First-principles data

We ran DFT-r2SCAN on CoNi5Si6 [Pmm2, No. 25] (remark: without LO-TO splitting) and found that its highest-frequency Γ mode without LO–TO splitting is 432 cm^-1.
We ran SevenNet-0 (machine-learned potential) on Mg2ZrSnN4 [P2/m, No. 10] (remark: without LO-TO splitting) and found that its highest-frequency Γ mode without LO–TO splitting is 580 cm^-1.
We ran SevenNet-l3i5 (machine-learned potential) on PtLi7 [Fm-3m, No. 225] (remark: without LO-TO splitting) and found that its highest-frequency Γ mode without LO–TO splitting is 440 cm^-1.
When PuRu [Pm-3m, No. 221] is calculated with PET-OMat-S (machine-learned potential) (remark: without LO-TO splitting), the highest-frequency Γ mode without LO–TO splitting is 117 cm^-1.
We ran rigid-ion Morse (force field) on magnesium metagermanate [Pbca, No. 61] ((001) plane strained biaxially by -1.5%) (remark: without LO-TO splitting) and found that its highest-frequency Γ mode without LO–TO splitting is 1036 cm^-1. As measured, unstrained MgGeO3 (Pbca) has a highest zone-centre phonon of 903 cm⁻¹ (powder, micro-Raman spectroscopy).
We ran MACE-MPA-0 (machine-learned potential) on CsRbNiC2 [P-6m2] (remark: without LO-TO splitting) and found that its highest-frequency Γ mode without LO–TO splitting is 1751 cm^-1.
When C13H16Ru [P-1, No. 2] (under an applied pressure of 6 GPa) is calculated with r²SCAN+D3(BJ) (remark: without LO-TO splitting), the highest-frequency Γ mode without LO–TO splitting is 3270 cm^-1.
We ran PET-OMat-S (machine-learned potential) on W2Cu5Pt7Pd2 [I-42m, No. 121] (remark: without LO-TO splitting) and found that its highest-frequency Γ mode without LO–TO splitting is 212 cm^-1.
When Sn3As4 [P-43m] (at 1 GPa) is calculated with MACE-MPA-0+D3(BJ) (machine-learned potential) (remark: without LO-TO splitting), the highest-frequency Γ mode without LO–TO splitting is 213 cm^-1.
We ran PET-MAD-S 1.6 (machine-learned potential) on NaBiW2S8 [C2/m] (remark: without LO-TO splitting) and found that its highest-frequency Γ mode without LO–TO splitting is 477 cm^-1.
We ran DFT-PBEsol on InGa2Al2P5 [I-4m2] (-4.5% biaxial strain in the (001) plane) (remark: without LO-TO splitting) and found that its highest-frequency Γ mode without LO–TO splitting is 482 cm^-1.
When LiFeHfSnO6 [R3] is calculated with PET-OMat-S (machine-learned potential) (remark: not the ground state; without LO-TO splitting), the highest-frequency Γ mode without LO–TO splitting is 637 cm^-1.